Simulation summary

At the DFT (PBEsol) level, Nb$_2$C (niobium subcarbide) (P-3m1, #164) (under +3.6% shear between [1-100] and [11-20]) shows a computed band gap of 0.00 eV. When unstrained NbC0.5 (alloy, orthorhombic) is measured, the band gap is 0 eV (a metal, no gap).
At the DFT (PBEsol) level, B2 Ta3 (P4/mbm, #127) ((110) in-plane biaxial strain of -4.5%, no out-of-plane cell relaxation) shows a computed band gap of 0.00 eV.
According to hybrid DFT (HSE06), La4PtZn2Pd (Pmm2) (on the lattice of La4PtNi2Pd) has a computed band gap of 0.00 eV.
At the PBEsol+DMFT level, BaNiO3-type barium titanium selenide shows a computed band gap of 0.00 eV. In the lab, it shows a band gap of 0.2 eV (polarised FTIR transmission).
According to DFT (LDA), AlS2 (P-1) has a computed band gap of 1.24 eV.
At the DFT (r2SCAN) level, Hf3 Si4 Ta3 (Amm2, #38) (-2% [100] uniaxial strain) shows a computed band gap of 0.00 eV.
According to B3PW91, Cu1 Sc1 Se1 Te1 (R3m, #160) has a computed band gap of 1.12 eV.
At the DFT (PBEsol) level, Ir5Pt3Ni2 (Cm) (Cm order with 52% unlike pairs) shows a computed band gap of 0.00 eV.
At the DFT (r2SCAN) level, CaGe2O5 (P-1) (at 6 GPa) shows a computed band gap of 3.69 eV.
At the hybrid DFT (HSE06) level, Ca2 Cs1 Rb1 Sb2 (P4mm, #99) (lattice fixed to that of CsRbCa$_2$Bi$_2$) shows a computed band gap of 1.94 eV.
At the hybrid DFT (HSE06) level, Pb2Cd2SnSe5 (P-1) (at 3 GPa) shows a computed band gap of 0.76 eV.
At the DFT (LDA) level, kesterite Cu$_2$HgSnSe$_4$ shows a computed band gap of 0.00 eV. Measurements on Cu2HgSnSe4 (stannite, I-42m) find a band gap of 0.17 eV (300 K, direct).
According to DFT (r2SCAN), IrNi3Ge2Si2 (Pm) (+1.2% uniaxial strain along [001]) has a computed band gap of 0.00 eV.
At the DFT (PBEsol) level, Al2 B1 Ga1 P4 (Imm2, #44) shows a computed band gap of 0.00 eV.
According to DFT (r2SCAN), Li2CN2 (I4/mmm) (+1% biaxial strain in the (001) plane, other dimensions held) has a computed band gap of 4.05 eV.
At the hybrid DFT (HSE06) level, LaRuPbSi (P21/m) (-1% uniaxial strain along [010]) shows a computed band gap of 0.00 eV.
According to N12, Ag4 Mo1 Ni3 (R3m, #160) (lattice fixed to that of CoNi$_3$Ag$_4$) has a computed band gap of 0.00 eV.
At the hybrid DFT (HSE06) level, Ag12Al5Sn (P-62m) shows a computed band gap of 0.00 eV.
According to hybrid DFT (HSE06), Cd5 Hg1 S3 Te3 (Cm, #8) ((001) in-plane biaxial strain of +1.6%, no out-of-plane cell relaxation) has a computed band gap of 1.08 eV.
According to HSE06+D3, YAlCl6 (C2) (-1% biaxial strain in the (001) plane) has a computed band gap of 6.01 eV.
According to hybrid DFT (HSE06), In5AlP3Sb3 (Amm2) (+2.4% uniaxial strain along [010], other dimensions held) has a computed band gap of 0.00 eV.
At the HSE06+D3 level, C18H14O2Se2 (P-1) (-1.5% biaxial strain in the (001) plane) shows a computed band gap of 1.32 eV.
At the DFT (r2SCAN) level, Ru1 Si1 Zr1 (P-62m, #189) (+4.5% [11-20] uniaxial strain) shows a computed band gap of 0.00 eV. When unstrained Ru1 Si1 Zr1 (Fe2P type, P-62m) is measured, the band gap is 0 eV (a metal, no gap).
At the r2SCAN+D3(BJ) level, C2 N4 O4 Te3 (C2/c, #15) (+1% [100] uniaxial strain) shows a computed band gap of 0.68 eV.
At the hybrid DFT (HSE06) level, SbGaF6 (R-3) shows a computed band gap of 4.98 eV.
At the hybrid DFT (HSE06) level, Ag5 As1 Sc1 (P4/mmm, #123) (+2% (001) biaxial strain) shows a computed band gap of 0.00 eV.
At the DFT (PBEsol) level, Ga1 Hg1 V1 Zn1 (I4/mmm, #139) shows a computed band gap of 0.00 eV.
At the hybrid DFT (HSE06) level, Al2 Ba1 O6 Zr1 (R-3, #148) shows a computed band gap of 5.56 eV.
According to hybrid DFT (HSE06), Co1 Ge2 In3 Sc3 (P-62m, #189) has a computed band gap of 0.00 eV.
At the DFT (r2SCAN) level, HfIr (P4/mmm) shows a computed band gap of 0.00 eV.
According to hybrid DFT (HSE06), O8 Si1 Sn1 Zn4 (P3m1, #156) has a computed band gap of 3.12 eV.
According to r2SCANh, ZnSnO$_3$ (zinc metastannate) (P4/mbm, #127) has a computed band gap of 1.82 eV. Measurements on ZnSnO3 (R-3) find an optical gap of 3.7 eV (at an unstated temperature, by optical absorption).